Simulation summary

When Li2HfO3 (Cmmm) is calculated with SevenNet-0+D3(BJ) (machine-learned potential), the atomic volume is 10.5 Å^3/atom.
When Zn<sub>2</sub>SiGeSe<sub>6</sub> (R3, no. 146) is calculated with optB86b-vdW (remark: doubtful: it includes the strain energy of another functional's geometry), the ΔH<sub>mix</sub> relative to ZnGeSe<sub>3</sub> (R-3) and ZnSiSe<sub>3</sub> (R-3) is 0.556 meV atom⁻¹.
We ran SevenNet-0 (machine-learned potential) on Pb6ZnSe7 (I4/mmm) and found that its lowest zone-centre optic mode frequency (negative when imaginary) is -109.6 1/cm.
We ran DD-PBE0 on Cu2InAlSe4 (I-4) and found that its computed minimum direct band gap is 1.176 eV.
We ran mBJ on LaMgNS (R3m, no. 160) and found that its electron effective mass is 0.99 m₀.
We ran HSE06 on NbTaAsP (Pmm2, no. 25) (-2% biaxial strain in the (001) plane) and found that its computed band gap is 0.00 eV.
When titanium(IV) sulfide (P4<sub>2</sub>/mnm, no. 136) (at 6 GPa) is calculated with optB86b-vdW, the lowest zone-centre optic mode frequency (negative when imaginary) is -42.10 1/cm.
When CoCaOS (Cmc2<sub>1</sub>, no. 36) (+4.5% shear strain between [010] and [100]) is calculated with PBEsol, the highest Γ-point phonon frequency of the simulation cell is 603.0 1/cm, the maximum local spin moment is 1.812 Bohr magnetons, the strain energy E<sub>s</sub> is 3.638 meV atom⁻¹ and the shear component of the stress tensor is 1.659 GPa. In the lab, unstrained CoCaOS (P63mc) shows an ordered moment of 2.72 μB (for Co, 8 K, neutron powder diffraction).